Simulation summary

PBEsol gives VNbTaN3 (space group P3m1) (at 4 GPa) a volume of 9.7 Å³/atom.

PBE+D3(BJ) gives SnReWSe6 (space group Cm) (under biaxial strain of +2% in the (001) plane, other dimensions fixed) a mean distance to the nearest neighbour of 2.589 Å, a shortest distance from W to its first shell of neighbours of 2.546 Å and a longest distance from W to its first shell of neighbours of 2.636 Å.

PBE0@PBE predicts that HfZrGe2O8 (space group I-4) has a calculated band gap of 6.55 eV.

PET-OMat-S+D3(BJ) (machine-learned potential) predicts that ReCsN2F2 (space group C2/c) (+2% strain applied along the [100] axis) has a volume of 19.4 Å³/atom.

Measurements on Fe (Im-3m) find a Debye temperature of 453 K (calorimetric, fitted to heat capacity curve). rSCAN predicts that α-Fe has an elastic Debye temperature of 412.3 K.

PBEsol predicts that Ru3Mo (space group Imm2) (+0.75% strain applied along the [001] axis) has a longest distance from Ru to its first shell of neighbours of 2.742 Å and a mean transverse strain of -0.191 %.

PET-OMAD-S (machine-learned potential) gives In6Se7 (space group P2_1/m) a formation energy of -0.47 eV/atom.

LDA gives ordered ZrS1.25Te0.75 (space group Pm) a density of states within about 0.4 eV of the Fermi level of 0.207 states/eV per atom.

As measured, Li3P (P63/mmc) has a volume of 14.63 Å³/atom (167 K, diffraction). PET-OMat-S (machine-learned potential) predicts that hexagonal Li3P (space group P6_3/mmc) has a volume of 14.6 Å³/atom.

PW91 gives Ni6FeMn (space group P4/mmm) ((110) in-plane biaxial strain of +2.4%) a density of states within about 0.2 eV of the Fermi level of 0.797 states/eV per atom, a spin polarisation near the Fermi level of -39.49 % and a largest spin moment on one atom of 3.360 μB.

Experiment gives SnO2 (P42/mnm) a band gap of 3.6 eV (tetragonal). HSE06@PBE gives rutile SnO2 (space group P4_2/mnm) a calculated smallest direct gap of 2.379 eV.

PBE predicts that NbInLu4O10 (space group Cc) has a density of 7.048 g/cm³, a mean distance to the nearest neighbour of 2.025 Å, a lattice constant a of 15.07 Å, a lattice constant b of 7.115 Å, a lattice constant c of 10.96 Å and a β of the conventional cell of 121.1 °.

rSCAN gives TaSiC2 (space group P6_3mc) a density of states within about 0.2 eV of the Fermi level of 0.327 states/eV per atom.

MACE-MPA-0+D3(BJ) (machine-learned potential) gives ordered Cd0.5Hg0.5Se (space group Cm) a bulk modulus of 43 GPa.

When MgSiN2 (Pna21) is measured, the smallest direct gap is 6.35 eV (film, optical transmittance). PBE gives chalcopyrite MgSiN2 (space group I-42d) a calculated smallest direct gap of 3.724 eV.

PET-MAD-S 1.6 (machine-learned potential) predicts that La5N4As (space group C2/m) has a shear modulus (Hill average) of 51.43 GPa and a Young's modulus (Hill average) of 128.4 GPa.